DFT results

GLLB-SC gives silicon(IV) oxide (SiO$_2$) (C2/c) (uniaxial strain ∥ [100]: -0.75%) (remark: doubtful) a directionally averaged hole effective mass (harmonic mean) of 3.349 m_0.

In experiments on WN (P-6m2), the volume is 10.23 Å³/atom (diffraction). DFT (PBE) gives tungsten mononitride (WN) (P6$_3$mc) a volume of 11.9 Å^3/atom.

DFT (PBE) predicts that Y$_2$ScInN$_4$ (R3m) ((11$\bar{2}$0) biaxial strain, ε = -0.5%) has a volume of 13.4 Å^3/atom.

As measured, Mg2Pb (Fm-3m) has a volume of 26.38 Å³/atom (293 K, diffraction). DFT (PBEsol) predicts that antifluorite dimagnesium plumbide has a volume of 26.4 Å^3/atom.

r2SCAN meta-GGA gives PtAg3CuAl3 (P4mm) (on the lattice of PtNi3CuAl3) a mean density of states in a window of roughly ±0.2 eV centred on E$_F$ of 0.196 states/eV per atom.

SCAN predicts that ordered MoSe$_{1.25}$Te$_{0.75}$ (P3m1) ((0001) biaxial strain, ε = +1.2%) has a calculated smallest direct gap of 0.772 eV.

As measured, MnAs (NiAs type, P63/mmc) has a saturation moment per atom of 1.7 μB (extrapolated to 0 K, magnetization). DFT (PBEsol) gives manganese monoarsenide (MnAs) (Pnma) a net spin moment of 0.81 μB per atom.

As measured, unstrained K2GeF6 (P-3m1) has a volume of 14.13 Å³/atom (diffraction). PET-OMAD-S (machine-learned potential) predicts that trigonal potassium germanium fluoride (uniaxial strain ∥ [0001]: -0.75%) has a volume of 14.2 Å^3/atom.